When rhombohedral PbIn (space group R3̄m) is calculated with DFT-r2SCAN, the K0 is 42 GPa, the shear modulus is 7 GPa and the tensile modulus is 19 GPa.

When rock-salt zinc oxide (space group Fm3̄m) is calculated with DFT-r2SCAN, the electron density-of-states effective mass is 0.22 m₀, the lightest principal electron mass is 0.22 m₀, the maximum directional electron effective mass is 0.22 m₀, the CB to CB+1 separation ΔE at the CBM k-point is 5.00 eV, the density of states effective mass of holes mdh is 9.06 m₀ and the hole effective mass in the lightest direction is 0.95 m₀. In experiments on ZnO (wurtzite, P63mc), the electron mass is 0.28 m_e (isotropic) and the hole mass is 0.59 m_e.

When monoclinic Zr₂HS₃Br₃ (space group Cm) is calculated with r2SCAN+rVV10, the volume is 25.4 Å^3/atom.

We ran r2SCAN+rVV10 on rhombohedral PdNiMg₂Sb₂ (space group R3m) and found that its smallest unscreened plasma frequency for any polarisation direction is 5.17 eV, its intraband plasma frequency maximised over crystal directions is 5.82 eV, its root-mean-square band velocity at EF is 7.31 10⁵ m/s, its ρ × λ is 11.8 10⁻¹⁶ Ω m², its ρ × λ (best axis) is 11.1 10⁻¹⁶ Ω m² and its ρλ figure of merit along the least favorable axis is 13.6 10⁻¹⁶ Ω m².

When KBi2Te4 (space group P4/mmm) is calculated with vdW-DF-cx, the D_calc is 6.83 g/cc, the E_hull (compound itself excluded from the hull) is 370 meV atom⁻¹ and the electronic DOS g(EF) is 0.75 per eV per atom.

We ran PBEsol, at 300 K with vibrations on orthorhombic TcYB₂ (space group Pnma) and found that its vibrationally corrected PBEsol equilibrium volume at 300 K is 12.47 Å^3/atom.

When orthorhombic SnMg₂Ba₂N₄ (space group Ibam) is calculated with DFT-r2SCAN, the volume is 16.9 Å^3/atom.

We ran DFT-r2SCAN on trigonal OsV₂ (space group P3̄m1) and found that its computed band gap Eg is 0.00 eV.

We ran DFT-r2SCAN on orthorhombic magnesium metagermanate (space group Ibca) and found that its computed band gap Eg is 3.30 eV. As measured, MgGeO3 (Pbca) has an optical gap of 5.68 eV (polycrystal, 295 K, diffuse reflectance).

When rhombohedral Re₃VZr₂ (space group R3̄m) (wavelength: 633, thickness: 10) is calculated with DFT-r2SCAN, the average 700–1350 nm optical absorption per particle volume for a small spherical nanoparticle in water is 3.3 μm² per μm³ and the mean interband contribution to Im ε between 800 and 2500 nm is 34.5.

We ran DFT-r2SCAN on trigonal GaSiAs (space group P3m1) and found that its formation energy per atom is -0.26 eV atom⁻¹.

When orthorhombic PtLu (space group Cmcm) is calculated with DFT-PBEsol, the formation energy per atom is -1.23 eV atom⁻¹. As measured, PtLu (Pnma) has a formation enthalpy of -236.8 kJ/mol (298 K, high temperature calorimetry).